When w-BN is calculated with HSE06@PBE, the theoretical band-gap energy is 6.6 eV. Experiment gives BN (h-BN, P63/mmc) a band gap of 6.1 eV. When the neutral Pt vacancy (next to 6 Se) in Pt3TeSe5 [Cm] (27-atom cell, chemical potentials of the pure elements) is calculated with r2SCAN+rVV10 (remark: doubtful: it includes the strain energy of another functional's geometry), the defect formation enthalpy ΔH_f is 2.3 eV. When a (100)-oriented surface of NbTaO5 [Pmn21] (t_film = 5.8 Å) is calculated with DFT-PBEsol, the theoretical lowest direct band-gap energy E_dir is 2.361 eV. When a Pb dopant on a Li site (next to 5 Li and 4 N) in Nb2Li16N8O [R-3] (1 of 16 replaced) is calculated with DFT-PBE (remark: doubtful: the moment doesn't fit the electron count, so bands are partly filled on this k-mesh), the total magnetization of the cell is 0.875 Bohr magnetons and the largest on-site spin moment is 0.136 Bohr magnetons. When a (100)-oriented surface of Al2GaRu2Pt [Cmmm] (t_film = 10.6 Å) is calculated with r2SCAN+rVV10+SOC, the theoretical band-gap energy is 0.0 eV. We ran PET-OMat-S (machine-learned potential) on Ni3Ge2 [P-6m2] (remark: without LO-TO splitting) and found that its highest-frequency Γ mode without LO–TO splitting is 328 1/cm. When a (100)-oriented surface of rutile VO2 [P42/mnm] (t_film = 6.8 Å) is calculated with revPBE (remark: doubtful: it includes the strain energy of another functional's geometry), the surface energy σ is 0.5 J m-2. We ran DFT (LDA) on a (11-20)-oriented surface of wurtzite CdS [P63mc] (t_film = 8.4 Å) and found that its theoretical band-gap energy is 1.6 eV. Experimentally, bulk CdS (wurtzite, P63mc) has a band gap of 2.41 eV (direct). When a (11-20)-oriented surface of PtSeTe [P3m1] (t_film = 7.8 Å) is calculated with DFT-PBEsol, the work function φ is 5.0 eV. When the (110) surface of zinc-blende ZnSe [F-43m] (12.0 Å film) is calculated with DFT-PBEsol, the CBM depth below vacuum is 3.9 eV. As measured, the (110) surface of ZnSe (F-43m) has an electron affinity of 4.12 eV ((110) face, photoemission ionisation energy minus band gap). When TaMoSe4 [P-6m2] is calculated with rev-vdW-DF2, the density of states within about 0.4 eV of the Fermi energy is 0.369 states/eV per atom. We ran DFT-PBEsol on SnC [Pnnm] and found that its density of states within about 0.2 eV of the Fermi energy is 0.100 states/eV per atom. We ran DFT-PBEsol on a (100)-oriented surface of CoCuLaGe2 [I-4m2] (t_film = 4.1 Å) and found that its density of states within about 0.2 eV of the Fermi energy is 0.639 states/eV per atom. When a 2D form of ordered PtSe0.25S1.75 [P3m1] (1L nanosheet) is calculated with PBE+D3(BJ) (remark: doubtful), the CBM depth below vacuum is 4.6 eV. When a (110)-oriented surface of chalcopyrite AlCuS2 [I-42d] (t_film = 3.7 Å) is calculated with DFT-PBEsol, the VBM depth below vacuum is 5.9 eV. We ran DFT (LDA) on the (001) surface of Ti2C [Fd-3m] (6.4 Å film) and found that its work function φ is 4.0 eV. We ran rev-vdW-DF2 on a 2D form of ordered SnS1.5Se0.5 [Cm] (2L) (remark: doubtful) and found that its CBM depth below vacuum is 5.4 eV. We ran DFT-PBEsol on a neutral Sb vacancy (site 2 of 2) in Ge2BiSbTe5 [P1] (36-atom cell, from the pure elements) (remark: doubtful) and found that its defect formation enthalpy ΔH_f is 1.2 eV. We ran PBE0@PBE on a 2D form of PtSnS2Se2 [P2/m] (2L) and found that its theoretical band-gap energy is 2.2 eV. When TaIn2SbO8 [Cm] is calculated with SevenNet-0+D3(BJ) (machine-learned potential), the bulk modulus is 93 GPa. We ran DFT-r2SCAN on Na3N [P6/mmm] and found that its unit-cell edge length a is 4.401 Å and its c is 4.726 Å. When a (100)-oriented surface of Al4ZnPd [I422] (t_film = 12.4 Å) is calculated with WC, the work function φ is 4.1 eV. We ran DFT-r2SCAN on Co3Mn [P4/mmm] and found that its density of states within about 0.4 eV of the Fermi energy is 0.537 states/eV per atom, its DOS spin polarization near E_F is -42.60 % and its largest on-site spin moment is 3.340 Bohr magnetons. In the lab, Co0.75Mn0.25 (alloy, Fm-3m) shows an ordered moment of 0.6 μB (for Co, average moment). When the (010) surface of LaAu [Cmcm] (5.7 Å film) is calculated with DFT-PBEsol, the surface energy σ is 0.8 J m-2.